At the r²SCAN level, a (0 3 1)-oriented surface of orthorhombic Au6Ca3CuGe4 (Imm2, No. 44) shows a surface energy of 0.87 J/m².
According to r²SCAN, tetragonal TaW4 (I4/m, No. 87) has a bulk modulus of 296 GPa.
According to r²SCAN, rhombohedral O2Sc3Se2 (R-3m, No. 166) has a net moment of 0.00 μB per atom.
According to r²SCAN+rVV10, the (001) surface of P2O3 (P-1) has a surface energy of 0.07 J/m².
According to r²SCAN+U, orthorhombic Bi2Mg6O9 (Aem2, No. 39) has a density of 5.94 g/cm³.
According to r²SCAN, a (1 3 -1)-oriented surface of monoclinic AgHgO4V (C2/c, No. 15) has a surface energy of 0.50 J/m².
According to r²SCAN, FeSi-type AlPt has an energy of formation of -1.11 eV per atom. Experiment gives it a formation enthalpy of -199.9 kJ/mol (quoted from the de Boer and Pretorius compilations).
At the r²SCAN level, tetragonal BeCdS2 (I-42d, No. 122) shows a binding energy of a hydrogen-like donor of 54.7 meV, an orbital radius of a hydrogen-like donor of 14.8 Å and a static permittivity that screens a point charge of 8.9.
According to HSE, orthorhombic AlBeLuO4 (Pnma, No. 62) has a volume of 10.1 Å³ per atom.
At the r²SCAN level, tetragonal Au5Rh8Ti12 (I4/mmm, No. 139) shows a volume of 15.6 Å³ per atom.
According to r²SCAN, monoclinic AlLiSb2Se2Sr3 (P2/m, No. 10) has a density of 4.40 g/cm³, an energy above competing phases of 5 meV/atom and a cohesive energy of 3.80 eV/atom.
According to r²SCAN, copper dissolved at low concentration in orthorhombic MgN5Ti4 (Immm, No. 71) has a heat of solution of Cu of 1.99 eV, a heat of solution of Cu at saturation of 1.99 eV, a change of volume by one atom of Cu of 0.9 Å³ and an excess of the heat at saturation over that from the element of 0.00 eV.
At the HSE level, hexagonal molybdenum ditelluride shows a calculated band gap of 1.19 eV. In experiments on it, the band gap is 1.0 eV (2H, bulk, indirect).
According to r²SCAN+U+rVV10, orthorhombic copper(II) nitrate (Cmc21, No. 36) has a volume of 12.6 Å³ per atom. Experiment gives Cu(NO3)2 (Pmn21) a volume of 12.92 Å³/atom (diffraction).
At the GGA-PBEsol level, YTh2C6 (C2/c) shows a volume of 14.6 Å³ per atom.
At the r²SCAN level, Pb15Zr16PoO48 (P1) shows a density of 7.90 g/cm³, an energy above competing phases of 61 meV/atom and a cohesive energy of 6.07 eV/atom.